First-principles data

At the PET-OMAD-S (machine-learned potential) level, CdZnTe2 [P3m1] (remark: without LO-TO splitting) shows a highest zone-center phonon frequency of 176 cm⁻¹.
At the PET-OMAD-S (machine-learned potential) level, Sr5Ge3H [I4/mcm] (remark: without LO-TO splitting) shows a highest zone-center phonon frequency of 793 cm⁻¹.
According to PBEsol, zinc-blende InP [F-43m] (remark: without LO-TO splitting) has a highest zone-center phonon frequency of 295 cm⁻¹. Measurements on InP (F-43m) find a highest zone-centre phonon of 306.9 cm⁻¹ (zinc blende (B3), confocal micro-Raman).
At the PET-OMat-S (machine-learned potential) level, Ni5CuSn6 [P-3m1] (remark: without LO-TO splitting) shows a highest zone-center phonon frequency of 250 cm⁻¹.
According to MACE-MPA-0 (machine-learned potential), La2FeGaO6 [P4/mmm] (remark: without LO-TO splitting) has a highest zone-center phonon frequency of 581 cm⁻¹.
At the MACE-MPA-0 (machine-learned potential) level, Au9Ag2PdIn3 [P3m1] (remark: without LO-TO splitting) shows a highest zone-center phonon frequency of 156 cm⁻¹.
At the PBE level, BaCaTi2O6 [R3m] (remark: without LO-TO splitting) shows a highest zone-center phonon frequency of 789 cm⁻¹.
According to SevenNet-l3i5 (machine-learned potential), MgInCH [P4/mmm] (remark: without LO-TO splitting) has a highest zone-center phonon frequency of 708 cm⁻¹.
According to SevenNet-l3i5 (machine-learned potential), LuGaAl2O6 [R3] (remark: without LO-TO splitting) has a highest zone-center phonon frequency of 680 cm⁻¹.
At the PBEsol level, InAlSb2 [P-4m2] (at 2 GPa) (remark: without LO-TO splitting) shows a highest zone-center phonon frequency of 320 cm⁻¹.
At the r2SCAN level, Sn3S2Se [P-3m1] (fixed Pb3S2Se cell) (remark: without LO-TO splitting) shows a highest zone-center phonon frequency of 206 cm⁻¹.
At the PBEsol level, TiMoN [P3m1] (remark: without LO-TO splitting) shows a highest zone-center phonon frequency of 600 cm⁻¹.
At the PET-MAD-S 1.6 (machine-learned potential) level, trigonal BaSi2 [P-3m1] (remark: without LO-TO splitting) shows a highest zone-center phonon frequency of 415 cm⁻¹. Measurements on BaSi2 (orthorhombic, Pnma) find a highest zone-centre phonon of 486 cm⁻¹ (film, Raman microscopy).
According to PBE, CuAlTe2 [R-3m] (remark: without LO-TO splitting) has a highest zone-center phonon frequency of 257 cm⁻¹.
At the r2SCAN level, K2TaBiO6 [P4/mmm] (remark: without LO-TO splitting) shows a highest zone-center phonon frequency of 712 cm⁻¹.
At the PET-OMat-S (machine-learned potential) level, TiCrN2 [P3m1] (remark: without LO-TO splitting) shows a highest zone-center phonon frequency of 564 cm⁻¹.
At the PBE level, hexagonal WN [P-6m2] (ε_biax = -1.5% in the (11-20) plane) (remark: without LO-TO splitting) shows a highest zone-center phonon frequency of 489 cm⁻¹.
At the PBE level, Pb2SSe [Pmm2] (remark: without LO-TO splitting) shows a highest zone-center phonon frequency of 99 cm⁻¹.
At the PET-OMat-S (machine-learned potential) level, alpha-Y ([11-20] axis strained uniaxially by -0.75%) (remark: without LO-TO splitting) shows a highest zone-center phonon frequency of 139 cm⁻¹.
At the PBE level, MnFe2 [P-3m1] (ε_biax = -4.5% in the (0001) plane) (remark: doubtful: the cell isn't fully relaxed; without LO-TO splitting) shows a highest zone-center phonon frequency of 288 cm⁻¹.
According to LDA, cuprite Cu2O (remark: without LO-TO splitting) has a highest zone-center phonon frequency of 685 cm⁻¹. In experiments on it, the highest zone-centre phonon is 79 meV (Γ4- (Γ15-) mode).
At the PBE level, SiSn [R-3m] (remark: without LO-TO splitting) shows a highest zone-center phonon frequency of 363 cm⁻¹.
At the PBE+D3(BJ) level, a 2D sheet of LiGaCl4 (remark: without LO-TO splitting) shows a highest zone-center phonon frequency of 384 cm⁻¹.
According to PET-MAD-S 1.6+D3(BJ) (machine-learned potential), AlB7P8 [Imm2] (remark: doubtful: it relaxed to a cell whose proportions differ from the given one's by over 8%; without LO-TO splitting) has a highest zone-center phonon frequency of 1142 cm⁻¹.